Computed values

Al₄PAs₂Sb (No. 25), +3% biaxial strain in the (001) plane, other dimensions held | r2SCAN | electron effective mass 0.27 electron masses
Co₉MoTa₂ (No. 166), -1.6% uniaxial strain along [0001] | PBEsol | lattice constant a 5.084 Å | lattice constant c 18.12 Å | density 12.13 g/cm³ | mean distance to the nearest neighbour 2.444 Å | shortest distance from Mo to its first shell of neighbours 2.509 Å | longest distance from Mo to its first shell of neighbours 2.542 Å
Al₂KRbF₈ (No. 65) | HSE06@PBE | theoretical smallest direct gap 9.523 eV
orthorhombic GeSe | HSE06 | theoretical smallest direct gap 1.439 eV; vs experiment: smallest direct gap 1.15 eV (single crystal, room-temperature absorption)
ZnHg₂Te₃ (No. 5) | PET-OMat-S+D3(BJ) (machine-learned potential) | lowest optical phonon at the zone centre (negative if imaginary) 29.56 cm⁻¹
HfSSe (No. 11), -0.8% uniaxial strain along [001] | SevenNet-l3i5+D3(BJ) (machine-learned potential) | lowest optical phonon at the zone centre (negative if imaginary) 60.33 cm⁻¹
ScSbSe₂Te (No. 160) | GW (G0W0@PBE) | theoretical band gap 0.92 eV
zinc-blende BP | r2SCAN | hole mass (harmonic mean over directions) 0.265 m_e
MoTaHfC₃ (No. 12) | PBE | density of states within about 0.4 eV of the Fermi level 0.389 states/eV per atom | energy relative to the Imm2 order -5.363 meV/atom
ordered HgS₀.₅Se₀.₅ (No. 8) | HSE03 | theoretical band gap 0.00 eV
Al₂In₂S₃Se (No. 6), -1.5% biaxial strain in the (010) plane | GW (G0W0@PBE) | theoretical band gap 2.01 eV
VNb₃O₈ (No. 10) | SevenNet-0 (machine-learned potential) | shear modulus (Hill average) 49.69 GPa | Young's modulus (Hill average) 134.1 GPa
Rb2Sn2Cl3I3 (Pmmm), at 2 GPa | PBE | lattice constant a 5.379 Å | lattice constant b 5.860 Å | lattice constant c 12.25 Å | density 3.851 g/cm³ | mean distance to the nearest neighbour 3.045 Å | shortest distance from Rb to its first shell of neighbours 3.872 Å
brannerite-type V₂CdO₆ (No. 12), +1% biaxial strain in the (010) plane | PBEsol | lattice constant a 9.471 Å | lattice constant b 3.518 Å | lattice constant c 7.020 Å | density 4.795 g/cm³ | mean distance to the nearest neighbour 1.781 Å | shortest distance from V to its first shell of neighbours 1.677 Å; vs experiment: V2CdO6 (C2/m): a = 9.359, b = 3.568, c = 6.98 Å (crystal structure determination, on the paper's own axes); unstrained V2CdO6 (C2/m): density 4280 kg/m³
Sc3InN4 (R-3m) | PET-MAD-S 1.6 (machine-learned potential) | volume 11.6 Å³ per atom
SrAl2HfO6 (P4/mmm) | PBEsol | lattice constant a 3.673 Å | lattice constant c 7.360 Å | density 6.958 g/cm³ | mean distance to the nearest neighbour 1.973 Å | shortest distance from Hf to its first shell of neighbours 2.433 Å | longest distance from Hf to its first shell of neighbours 2.597 Å
wurtzite MgTe (P63mc), +2% biaxial strain in the (0001) plane | PBE | theoretical band gap 2.14 eV; vs experiment: unstrained MgTe (β, wurtzite, P63mc): band gap 3.49 eV (direct)
ordered In₀.₂₅Ga₀.₇₅S (No. 156) | PET-OMat-S+D3(BJ) (machine-learned potential) | bulk modulus 33 GPa
Ti₃ZrSi₃Ge (No. 6) | PBE | density of states within about 0.2 eV of the Fermi level 0.364 states/eV per atom
Pb₃Sn₃Si₂ (No. 25), at 1 GPa | PET-OMat-S (machine-learned potential) | volume 33.5 Å³ per atom
AlInPAs (No. 6) | r2SCAN (remark: doubtful: it includes the strain energy of another functional's geometry) | formation energy -0.52 eV per atom
PtSe₂ (No. 205) | PBE+D3(BJ) | density of states within about 0.4 eV of the Fermi level 0.603 states/eV per atom | shear modulus (Hill average) 36.26 GPa | Young's modulus (Hill average) 99.10 GPa | energy relative to the octahedral (1T) structure 167.2 meV/atom | Poisson's ratio (Hill average) 0.366 | longitudinal speed of sound in a polycrystal 4.141 km/s
Ba2FeNbO6 (P4/mmm), +3% uniaxial strain along [100], other dimensions held | CHGNet 0.3.0 (machine-learned potential) (remark: not the ground state) | energy relative to the unstrained cell 9.058 meV/atom | uniaxial stress, positive in tension 6.793 GPa
Fe₂SbPSe₆, freestanding sheet, on the lattice of Mn2SbPSe6 | PBE (remark: doubtful) | work function 4.52 eV